Calculated properties

Crystal & Symmetry & Theory & Remark & Result & measured \\
\hline
K2TlRuBr6 & P-1 & DFT-HSE06 & - & maximum absolute site-projected moment within Ru spheres 0.82 μ_B & - \\
Ba2SrFeO6 & Fm-3m & r2SCAN+U & metallic, and in good metals electrons carry most of the heat & Pugh's ductility index (B/G) 2.50; longitudinal elastic wave velocity (v$_{l}$) 5.43 km/s; shear wave velocity 2.77 km/s; mean sound speed 3.11 km/s; Debye temperature θ$_{D}$ 376 K; minimum lattice thermal conductivity 1.0 W/(m K) & - \\
MnMgB$_{4}$ & P6/mmm & DFT-r2SCAN & - & reflectance (λ = 450 nm) 46 %; reflectance (λ = 550 nm) 41 %; reflectance (λ = 633 nm) 37 %; reflectance (λ = 650 nm) 38 % & - \\
Ni$_{2}$BaGe$_{2}$ & Cmcm & DFT-r2SCAN & - & Ge 4p PDOS per atom integrated over occupied states 3.3; occupied Ge 4p band center relative to the Fermi level -2.96 eV & - \\
samarium cobalt silicide (SmCo₉Si₄) & I4/mcm & DFT-r2SCAN & - & ρλ product along the least favorable axis 30.9 ×10⁻¹⁶ Ω m²; transport spin polarisation 97 % & - \\
Cd$_{2}$K$_{2}$TeO$_{6}$ & C2/m & DFT-r2SCAN & - & electron effective mass at 2° from the normal to the ab plane 0.55 m_e; m$_{e}$* perpendicular to that axis 0.35 m_e & - \\
ZnRbBr$_{3}$ & Cmc2$_{1}$ & r2SCAN + SOC & - & r2SCAN-calculated gap including spin-orbit effects 4.06 eV & - \\
Fe$_{2}$BaF$_{7}$ & P$\bar{1}$ & DFT-HSE06 & - & maximum absolute site-projected moment within Fe spheres 4.05 μ_B; maximum absolute site-projected moment within F spheres 0.12 μ_B & - \\
AlAu$_{2}$Ba & P6$_{3}$/mmc & DFT-r2SCAN & - & Ba 5p PDOS per atom integrated over occupied states 6.0; occupied Ba 5p band center relative to the Fermi level -14.01 eV; Au 5d PDOS per atom integrated over occupied states 9.7; occupied Au 5d band center relative to the Fermi level -4.96 eV; Al 3p PDOS per atom integrated over occupied states 2.7; occupied Al 3p band center relative to the Fermi level -3.00 eV & - \\
Ag$_{6}$ZrSc & C2/m & DFT-r2SCAN & - & plasma frequency 3.85 eV; rms band velocity at the Fermi level 4.73 ×10⁵ m/s; electrical resistivity times electron MFP 16.8 ×10⁻¹⁶ Ω m²; lowest free-carrier plasma energy 2.86 eV; largest principal value of ω$_{p}$ 4.69 eV; product of resistivity and electron mean free path along the most favourable axis 11.7 ×10⁻¹⁶ Ω m² & - \\
Sb4O4(SO4)(OH)2 & Pca21 & DFT-r2SCAN & - & average volume per atom 14.5 Å3/atom & volume 14.23 Å³/atom (diffraction) \\
SrAg2ZnAl & Imm2 & DFT-r2SCAN & - & strontium 4d density of states at the Fermi energy per eV per strontium atom 0.45; silver 4d density of states at the Fermi energy per eV per silver atom 0.048; zinc 3d density of states at the Fermi energy per eV per zinc atom 0.009; aluminum 3p density of states at the Fermi energy per eV per aluminum atom 0.75 & - \\